| Compound | Space group | Case | Method | Remark | Result | experiment |
|---|---|---|---|---|---|---|
| tetragonal lead titanium oxide | - | (100) biaxial strain, ε = +1.2% | DFT (PBE) | - | lattice constant c 4.817 Å; density 7.054 g/cm³; mean distance to the nearest neighbour 1.993 Å; shortest distance from Ti to its first shell of neighbours 1.743 Å; longest distance from Ti to its first shell of neighbours 1.743 Å; strain normal to the (100) plane -0.854 % | unstrained PbTiO3 (P4mm): density 7.78 g/cm³ (ceramic); unstrained PbTiO3 (tetragonal, P4mm): a = 3.902, c = 4.147 Å |
| boron antimonide | #194 | - | rev-vdW-DF2 | doubtful | lattice constant c 7.729 Å | - |
| Co₆Fe₂NiSi₃ | #139 | uniaxial strain ε = +2% along [100] | DFT (PBEsol) | - | lattice constant c 16.16 Å; density 7.934 g/cm³; mean distance to the nearest neighbour 2.374 Å; shortest distance from Co to its first shell of neighbours 2.355 Å; longest distance from Co to its first shell of neighbours 2.806 Å; mean transverse strain -0.659 % | - |
| Cu₂Se₂Tl | #139 | uniaxial strain ε = +3% along [100] | r2SCAN meta-GGA | - | lattice constant c 14.16 Å; density 7.539 g/cm³; mean distance to the nearest neighbour 2.643 Å; shortest distance from Se to its first shell of neighbours 2.444 Å; longest distance from Se to its first shell of neighbours 2.467 Å; mean transverse strain -0.836 % | unstrained Cu2Se2Tl (I4/mmm): a = 3.857, c = 14.038 Å |
| GeCSe4 | C2/m | - | DFT (PBEsol) | doubtful | lattice constant c 8.681 Å | - |
| α-sodium hexafluoroarsenate(V) | - | - | DFT (PBEsol) | - | lattice constant c 14.20 Å; density 3.085 g/cm³; mean distance to the nearest neighbour 1.829 Å | a = 5.336, c = 13.979 Å (powder XRD) |
| Fe2Co2Ni | R3m | -1.5% uniaxial strain along [11-20] | DFT (PBEsol) | - | lattice constant c 30.55 Å; density 8.985 g/cm³; mean distance to the nearest neighbour 2.423 Å; shortest distance from Ni to its first shell of neighbours 2.428 Å; longest distance from Ni to its first shell of neighbours 2.479 Å; mean transverse strain 0.510 % | - |
| shandite-type Ni₃Pb₂Se₂ | - | (10-10) biaxial strain, ε = +0.75% | DFT (PBEsol) | - | lattice constant c 14.34 Å; density 9.680 g/cm³; mean distance to the nearest neighbour 2.439 Å; shortest distance from Ni to its first shell of neighbours 2.285 Å; longest distance from Ni to its first shell of neighbours 2.287 Å; strain normal to the (10-10) plane -0.833 % | unstrained Ni3Pb2Se2 (R-3m): a = 5.617, c = 14.286 Å (diffraction) |
| Ru2Co3Cu5 | P-6m2 | +2% biaxial strain in the (10-10) plane | DFT (PBE) | - | lattice constant c 21.12 Å; density 9.289 g/cm³; mean distance to the nearest neighbour 2.571 Å; shortest distance from Cu to its first shell of neighbours 2.587 Å; longest distance from Cu to its first shell of neighbours 2.657 Å; strain normal to the (10-10) plane -1.573 % | - |
| β-Si3N4 | P63/m | -1.5% biaxial strain in the (10-10) plane | DFT (PBEsol) | - | lattice constant c 2.867 Å; density 3.238 g/cm³; mean distance to the nearest neighbour 1.725 Å; shortest distance from Si to its first shell of neighbours 1.723 Å; longest distance from Si to its first shell of neighbours 1.740 Å; strain normal to the (10-10) plane 1.112 % | unstrained Si3N4 (β, P63/m): a = 7.603, c = 2.909 Å, density 3.187 g/cm³ (calculated from lattice constants) |
| HfZrO4 | P-4m2 | +2% uniaxial strain along [100] | DFT (PBE) | - | lattice constant c 5.242 Å; density 8.057 g/cm³; mean distance to the nearest neighbour 2.075 Å; shortest distance from Zr to its first shell of neighbours 2.063 Å; longest distance from Zr to its first shell of neighbours 2.099 Å; mean transverse strain -0.654 % | - |
| tetragonal LaVO4 | I41/amd | +3% biaxial strain in the (100) plane | r2SCAN meta-GGA | - | lattice constant c 6.746 Å; density 4.434 g/cm³; mean distance to the nearest neighbour 1.843 Å; shortest distance from La to its first shell of neighbours 2.429 Å; longest distance from La to its first shell of neighbours 2.637 Å; strain normal to the (100) plane -1.713 % | unstrained LaVO4 (I41/amd): a = 7.458, c = 6.542 Å (X-ray diffraction) |
| Ruddlesden-Popper distrontium titanate | - | (100) biaxial strain, ε = -1.5% | r2SCAN meta-GGA | - | lattice constant c 12.40 Å; density 5.117 g/cm³; mean distance to the nearest neighbour 2.084 Å; shortest distance from Ti to its first shell of neighbours 1.915 Å; longest distance from Ti to its first shell of neighbours 1.970 Å; strain normal to the (100) plane 0.920 % | unstrained Sr2TiO4 (I4/mmm): density 4.7 g/cm³; unstrained Sr2TiO4 (K2NiF4 type, I4/mmm): a = 3.88, c = 12.6 Å (X-ray diffraction) |
| ordered HgSe₀.₄Te₀.₆ | #160 | (001) biaxial strain, ε = +1% | DFT (PBE) | - | lattice constant c 55.82 Å; density 7.375 g/cm³; mean distance to the nearest neighbour 2.785 Å; shortest distance from Te to its first shell of neighbours 2.860 Å; longest distance from Te to its first shell of neighbours 2.884 Å; strain normal to the (001) plane -0.729 % | - |
| ordered Mg₀.₅Cd₀.₅S | #160 | (10-10) biaxial strain, ε = +1.5% | DFT (PBEsol) | - | lattice constant c 20.12 Å; density 3.481 g/cm³; mean distance to the nearest neighbour 2.478 Å; shortest distance from Cd to its first shell of neighbours 2.523 Å; longest distance from Cd to its first shell of neighbours 2.538 Å; strain normal to the (10-10) plane -1.635 % | - |
| ordered GaTe₀.₅Se₀.₅ | #166 | (11-20) biaxial strain, ε = -1% | DFT (PBEsol) | - | lattice constant c 19.33 Å; density 6.543 g/cm³; mean distance to the nearest neighbour 2.752 Å; shortest distance from Te to its first shell of neighbours 2.845 Å; longest distance from Te to its first shell of neighbours 2.867 Å; strain normal to the (11-20) plane 0.948 % | - |
| CoRh | #166 | (11-20) biaxial strain, ε = -3% | DFT (PBEsol) | - | lattice constant c 24.15 Å; density 11.50 g/cm³; mean distance to the nearest neighbour 2.416 Å; shortest distance from Co to its first shell of neighbours 2.341 Å; longest distance from Co to its first shell of neighbours 2.658 Å; strain normal to the (11-20) plane 2.233 % | - |
| ordered Sc₀.₅Al₀.₅N | #166 | (11-20) biaxial strain, ε = +2% | DFT (PBE) | - | lattice constant c 15.12 Å; density 4.022 g/cm³; mean distance to the nearest neighbour 2.137 Å; shortest distance from N to its first shell of neighbours 2.105 Å; longest distance from N to its first shell of neighbours 2.245 Å; strain normal to the (11-20) plane -0.852 % | - |
| Hf5Al2C3 | R-3m | -3.6% uniaxial strain along [11-20] | DFT (PBE) | - | lattice constant c 51.49 Å; density 10.49 g/cm³; mean distance to the nearest neighbour 2.387 Å; shortest distance from Hf to its first shell of neighbours 2.205 Å; longest distance from Hf to its first shell of neighbours 2.361 Å; mean transverse strain 0.706 % | - |
| Ga₂NP | #187 | - | rev-vdW-DF2 | doubtful | lattice constant c 7.039 Å | - |
| RuFe3C4 | R3 | -0.75% biaxial strain in the (11-20) plane | DFT-LDA | - | lattice constant c 6.925 Å; density 7.755 g/cm³; mean distance to the nearest neighbour 1.872 Å; shortest distance from Ru to its first shell of neighbours 1.954 Å; longest distance from Ru to its first shell of neighbours 2.014 Å; strain normal to the (11-20) plane 0.243 % | - |
| GeO₈SiZr₂ | #82 | uniaxial strain ε = -2.4% along [110] | DFT (PBE) | - | lattice constant c 10.73 Å; density 5.507 g/cm³; mean distance to the nearest neighbour 1.790 Å; shortest distance from O to its first shell of neighbours 1.663 Å; longest distance from O to its first shell of neighbours 1.784 Å; mean transverse strain 0.780 % | - |
| Al₂Au | #140 | - | DFT (PBEsol) | doubtful | lattice constant c 5.341 Å | - |
| boron nitride | #194 | (0001) biaxial strain, ε = +3.6% | rVV10 | doubtful | lattice constant c 6.726 Å | unstrained BN (hexagonal (B12), P63/mmc): a = 2.51, c = 6.7 Å |